First-principles data

Crystal & Space group & System & expt. & Method & Remark & Result \\
\hline
InMo$_{3}$ & P4/mmm & - & - & DFT (PBEsol) & - & bulk modulus K 185 GPa \\
CdHgC$_{4}$N$_{4}$S$_{4}$ & I$\bar{4}$ & under uniaxial strain of +3% in the [100] direction & unstrained CdHgC4N4S4 (I-4): band gap = 3.27 eV & HSE06 hybrid DFT & - & calculated E$_{g}$ (direct) 3.701 eV \\
CuAl5 & P-62m & - & - & r2SCAN meta-GGA & - & density of electronic states g(E) within roughly 0.2 eV on either side of the Fermi level 0.374 states/eV per atom; intraband plasma frequency ω$_{p}$ (isotropic average) 10.17 eV; ab-plane unscreened plasma frequency 9.629 eV; Drude ħω_p (c-axis component) 11.17 eV; ⟨ρλ⟩ (orientational average) 6.477 10⁻¹⁶ Ω m²; basal-plane ρλ 7.037 10⁻¹⁶ Ω m² \\
Ta4Pd & Fmmm & - & - & HSE06 hybrid DFT & - & softest optical mode frequency at q = 0 (negative if unstable) 42.22 cm^-1 \\
cubic perovskite MoBaO$_{3}$ & Pm$\bar{3}$m & +2.4% isotropic strain within the (001) plane & - & PBEsol+U & - & density of electronic states g(E) within roughly 0.2 eV on either side of the Fermi level 0.398 states/eV per atom; mean in-plane normal stress in the tension-positive convention 7.342 GPa \\
Sc$_{3}$La & P$\bar{6}$m2 & - & - & rev-vdW-DF2 & - & density of electronic states g(E) within roughly 0.2 eV on either side of the Fermi level 1.735 states/eV per atom; mean magnitude of the group velocity on the Fermi surface 1.996 10⁵ m/s \\
In$_{3}$LuO$_{4}$F$_{4}$ & P1 & - & - & r2SCAN meta-GGA & - & maximum zone-centre phonon frequency ω$_{max}$ of the modelled cell 637.9 cm^-1; formation energy referenced to the P21/c phases of InOF and LuOF 11.18 meV atom⁻¹ \\
MgZnSeTe & R3m & - & - & MGGAC & doubtful & average electron effective mass 0.39 m0 \\
Zn$_{4}$MgSSe$_{4}$ & R3m & - & - & r2SCAN meta-GGA & without LO-TO splitting & highest optical phonon frequency at Γ 339 cm^-1 \\
InSnF5 & Immm & -0.75% biaxial strain in the (001) plane & - & r2SCAN meta-GGA & - & mean electronic dielectric constant ε$_{∞}$ 2.612; n$_{∞}$ (orientational average) 1.616 \\
CdSnGeZnO4 & Pm & - & - & DFT (PBEsol) & - & atomic volume 14.1 Å³ per atom \\
Cu$_{2}$SrSiS$_{4}$ & I$\bar{4}$2m & +1.2% isotropic strain within the (001) plane & unstrained Cu2SrSiS4 (P31): smallest direct gap = 3.4 eV (powder, diffuse reflectance) & HISS & - & calculated E$_{g}$ (direct) 2.937 eV; E$_{strain}$ 1.319 meV atom⁻¹; mean in-plane normal stress in the tension-positive convention 0.918 GPa \\
SnGe$_{2}$Br$_{6}$ & C2/m & - & - & DD-RSH-CAM & - & calculated energy gap 3.09 eV \\
CuCN & P6mm & - & - & GW (G0W0@r²SCAN) & - & calculated E$_{g}$ (direct) 2.129 eV \\
GaRuZn & Pmmm & - & - & SevenNet-l3i5 (machine-learned potential) & - & heat of formation -0.29 eV/atom \\
PdPt$_{2}$Co & P4/mmm & - & - & r2SCAN meta-GGA & - & softest optical mode frequency at q = 0 (negative if unstable) 81.02 cm^-1 \\